DFT results

1T-CCl₂Sc₂ / MACE-MPA-0+D3(BJ) (machine-learned potential) / ΔE_f -1.73 eV atom⁻¹
GeHf₂ (I4/mcm), +1.5% [001] uniaxial strain / r2SCAN meta-GGA (remark: doubtful) / density of electronic states g(E) within roughly 0.2 eV on either side of the Fermi level 0.361 states/eV per atom
Hg₄Se₄TeZn (Imm2) / PET-OMat-S+D3(BJ) (machine-learned potential) / ΔE_f -0.21 eV atom⁻¹
PtSiCSn (Pmm2) / HSE06 hybrid DFT / calculated VBM–CBM gap 0.00 eV
CsIn3 (I-4m2), -1.5% uniaxial strain along [001] / DFT-LDA / density of electronic states g(E) within roughly 0.4 eV on either side of the Fermi level 0.174 states/eV per atom
MoNbNiRu (F-43m) / PET-OMat-S (machine-learned potential) / ΔE_f 0.11 eV atom⁻¹
tetragonal perovskite HfO₃Sr, -1.5% [110] uniaxial strain / DFT-LDA (remark: doubtful) / m_h* (harmonic average over directions) 0.733 m0
anorpiment (As₂S₃), at 2 GPa / rev-vdW-DF2 / CBM effective mass 0.50 m0
AlCSc₂Sn (P4/mmm) / PET-OMAD-S (machine-learned potential) / V/N 16.6 Å³ per atom
Pd₂Si₂TiZr (R3m) / DFT (PBEsol) / strong-absorption edge at α = 10 × 10⁴ cm⁻¹ 1.515 eV / 589 nm reflectivity 59.40 % / n at 589 nm 5.369 / 589 nm extinction coefficient 3.511 / n at 193 nm 1.442 / 193 nm extinction coefficient 2.726
Ti5Nb (P6/mmm) / DFT-LDA / density of electronic states g(E) within roughly 0.2 eV on either side of the Fermi level 1.245 states/eV per atom
Fe₅GeTa₄ (P4/mmm), same cell size and shape as V₄Fe₅Ge / MS-B86bl / density of electronic states g(E) within roughly 0.2 eV on either side of the Fermi level 0.607 states/eV per atom / electron spin polarization in an energy window around E_F 60.86 % / maximum site-projected spin moment 1.178 μB
A15 Zr3Au (Pm-3n), +3% biaxial strain in the (111) plane / DFT (PBEsol) (remark: doubtful) / E_strained − E_unstrained 17.40 meV/atom
C₄H₁₂F₄O₂Te₂Ge₂ (P-1), at 4.5 GPa / rVV10 / CBM effective mass 0.63 m0
Ag₂Co₅Ir (Amm2), +1% [001] uniaxial strain / HSE06 hybrid DFT (remark: doubtful: the run may have ended in a false, metastable or unconverged electronic or spin state) / net spin moment 1.43 μB/atom
Ba₃OS₂ (P-3m1), P-3m1 configuration, 33% heteroatomic pairs / HSE06 hybrid DFT / unit cell dimension a 4.302 Å / length of lattice vector c 10.66 Å / density 4.781 g/cm^3 / average nearest-neighbor distance ⟨d_NN⟩ 3.017 Å
GaInSb₇Sc₅ (R3m) / r2SCAN meta-GGA / V/N 34.8 Å³ per atom
O₆SrTa₂ (P-31m), (10-10) in-plane biaxial strain of +1.2% / r2SCAN meta-GGA / V/N 14.7 Å³ per atom [expt.: unstrained O6SrTa2 (Pnma): volume = 13.12 Å³/atom (diffraction)]
AuF₆Rb (R-3), biaxially strained by +1% in the (0001) plane, cell otherwise fixed / HSE06 hybrid DFT / min. Rb–1NN distance 3.072 Å / maximum distance from Rb to its first-shell neighbors 3.138 Å
La₃Lu₂O₉Y (P3m1), (10-10) in-plane biaxial strain of -2% / HSE06 hybrid DFT / calculated minimum direct band gap 5.332 eV
Co₂Ni₃ (Cmmm), same cell size and shape as Rh₃Co₂ / PET-OMat-S (machine-learned potential) / G_VRH 36.24 GPa / modulus of elasticity (Hill average) 93.66 GPa / Voigt-Reuss-Hill Poisson ratio ν_VRH 0.292 / longitudinal wave velocity of the polycrystalline aggregate 4.055 km/s / polycrystalline transverse sound velocity 2.197 km/s / Debye temperature derived from elastic moduli 310.4 K [expt.: Co0.4Ni0.6 (alloy, Fm-3m): Young's modulus = 199.07 GPa (film, electrodeposited)]
Pb₅Se₄Te₄Zn₃ (Cm), same cell size and shape as Zn₃Hg₅Se₄Te₄ / HSE12 / strong-absorption edge at α = 10 × 10⁴ cm⁻¹ 1.587 eV / 589 nm reflectivity 37.59 % / n at 589 nm 3.859 / 589 nm extinction coefficient 1.061 / n at 193 nm 1.410 / 193 nm extinction coefficient 2.090
Fe4ZnGaN2 (P-6m2) / HSE06 hybrid DFT (remark: doubtful: the cell isn't fully relaxed) / ΔE_f 0.12 eV atom⁻¹
NiPdSi₄Ti₂ (Pm) / BEEF-vdW / density of electronic states g(E) within roughly 0.2 eV on either side of the Fermi level 0.422 states/eV per atom
Ba₄O₉Ta₂ (P6₃/m), -2.4% [1-100] uniaxial strain / DFT (PBEsol) / calculated VBM–CBM gap 4.05 eV
MnPt₉Sc₂ (I4/mmm), I4/mmm configuration, 67% heteroatomic pairs / DFT (PBEsol) (remark: not the ground state) / energy relative to the ordered P4/mmm structure 12.04 meV/atom / Voigt-Reuss-Hill Poisson ratio ν_VRH 0.309 / longitudinal wave velocity of the polycrystalline aggregate 4.597 km/s / polycrystalline transverse sound velocity 2.416 km/s / Debye temperature derived from elastic moduli 325.0 K
CuPSiZr (P4/nmm) / DFT (PBEsol) / V/N 14.8 Å³ per atom
Sr2PtLi (R3m) / HSE06 hybrid DFT (remark: doubtful) / mean Fermi velocity ⟨v_F⟩ 5.077 10⁵ m/s
C2H6Zn (P21/c), at 2 GPa / SCAN+rVV10 / calculated minimum direct band gap 4.684 eV
KO₃Ta (Pm-3m), (110) in-plane biaxial strain of +2% / DFT (PBEsol) / calculated minimum direct band gap 2.531 eV [expt.: unstrained KO3Ta (Pm-3m): smallest direct gap = 4.15 eV (295 K, spectroscopic ellipsometry)]
CoNi₂PtSi₄ (I4mm), (001) in-plane biaxial strain of +2.4% / HISS / calculated VBM–CBM gap 0.00 eV
hcp Cd, at 4.5 GPa / r2SCAN meta-GGA (remark: without LO-TO splitting) / highest phonon wavenumber at q = 0 (without LO–TO splitting) 132 cm⁻¹